First-principles data

When the (001) surface of gamma-SnF2 in P41212 (10.2 Å film) is calculated with DFT (PBEsol), the mean distance to the closest neighbouring atom is 2.089 Å, the z_max − z_min of the slab's atomic positions is 8.081 Å and the shortest interatomic distance d_min is 2.062 Å.
We ran EAM (force field) on L12 Ag₃Au in Pm-3m, no. 221 and found that its average volume per atom is 16.8 Å3/atom.
We ran MACE-MPA-0 (machine-learned potential) on CoCuSbAs in P3m1 and found that its average volume per atom is 16.5 Å3/atom.
We ran DFT (PBEsol) on a Sb(Sn) center in Li₄Mg₂SiSn in Cmm2, no. 35 (1/4 substitution) and found that its a is 9.137 Å, its cell parameter along the b axis is 9.128 Å, its lattice parameter c is 6.671 Å, its average bond length at the dopant site (14 nearest neighbors) is 3.095 Å and its atomic volume change ΔΩ/Ω_0 is 0.501 %.
We ran DFT (PBE) on the Ag₃PS₄(100) surface in Pmn2₁, no. 31 (11.3 Å thick layer) and found that its EA is 3.81 eV.
We ran DFT-LDA on the CoNiAl₂(110) surface in P4/mmm, no. 123 (9.9 Å thick layer) and found that its work function φ is 5.02 eV.
We ran DFT (PBEsol) on Fe₃Co₂Ni in Cmmm, no. 65 and found that its formation energy per atom is 0.01 eV/atom.
We ran DFT (PBEsol) on a Pb(Li) center in LiH in R-3m, no. 166 (1-in-16 doping, with -2.4% equibiaxial strain parallel to (111)) and found that its a is 2.747 Å, its lattice parameter c is 7.412 Å, its average bond length at the dopant site (6 nearest neighbors) is 2.265 Å and its atomic volume change ΔΩ/Ω_0 is 6.322 %.
We ran DFT (r2SCAN) on P substituting for S (site 2 of 2) in WSeS in P-6m2 (1 in 12) (remark: doubtful: it includes the strain energy of another functional's geometry) and found that its ΔE_sub is 1.82 eV.
When ordered TiSi₀.₅Ge₀.₅ in Cmmm, no. 65 is calculated with revPBE, the electronic DOS in a window of about ±0.2 eV centered on the Fermi energy is 0.579 states/eV per atom.
When SiO2 (amorphous) is measured, the electron affinity is 0.9 eV (298 K). We ran DFT (PBE) on the α-quartz SiO₂(0001) surface (10.9 Å thick layer) and found that its EA is 4.50 eV.
We ran DFT (PBE) on ScCdAlO₄ in R3m, no. 160 and found that its a is 3.315 Å, its lattice parameter c is 26.73 Å, its mass per unit volume is 4.864 g/cm^3, its mean distance to the closest neighbouring atom is 1.990 Å and its average nearest-neighbor distance around Sc (CN = 6) is 2.156 Å.
Measurements on InN (P63mc) find an electron affinity of 5.7 eV. When the InN(110) surface in F-43m, no. 216 (14.3 Å thick layer) is calculated with rSCAN, the EA is 5.03 eV.
When the RhPt(110) surface in P4/mmm, no. 123 (3.8 Å thick layer) is calculated with DFT (PBE), the work function φ is 5.58 eV.
When NaCuCo₂O₄ in P-1, no. 2 is calculated with revPBE (remark: doubtful), the CBM effective mass is 0.91 m0.
We ran DFT-LDA on a two-dimensional (2D) nanosheet of GeSb₂Te₄ in R3m, no. 160 (1 ML) (remark: doubtful) and found that its EA is 4.46 eV.
In experiments on BeSe (F-43m), the band gap is 4.3 eV (adamantine, 300 K). We ran GW (G0W0 from PBEsol) on zinc-blende BeSe in F-43m, no. 216 and found that its calculated energy gap is 3.64 eV.
We ran DFT-LDA on a sheet of TiSnS4 in C2/m (2 layers) and found that its work function φ is 6.54 eV.
We ran PBE0@PBE on the CsCaBr₃(10-10) surface in P6₃/mmc, no. 194 (13.4 Å thick layer) and found that its calculated E_g^dir is 6.577 eV.
When an Au(Hg) center (next to 3 S and 1 Te) in ordered HgS₀.₅Te₀.₅ in R3m, no. 160 (1/14 substitution) is calculated with DFT (PBEsol), the electronic DOS in a window of about ±0.4 eV centered on the Fermi energy is 0.158 states/eV per atom.
When a (10-10)-cut slab of ZrN (thickness ≈ 8 Å) is calculated with DFT (r2SCAN), the work function φ is 3.63 eV.
Experiment gives NaYS2 (R-3m) a band gap of 4.01 eV (doped, band edge in photoluminescence excitation). When the NaYS₂(11-20) surface in R-3m, no. 166 (7.9 Å thick layer) is calculated with DFT (PBE), the calculated energy gap is 2.44 eV.
When ZnSnN₂ in P-6m2, no. 187 is calculated with DFT (PBE), the a is 3.675 Å and the lattice parameter c is 4.543 Å.
We ran PET-OMat-S (machine-learned potential) on the HfCoSi(110) surface in F-43m, no. 216 (10.2 Å thick layer) and found that its surface energy γ is 1.59 J/m^2.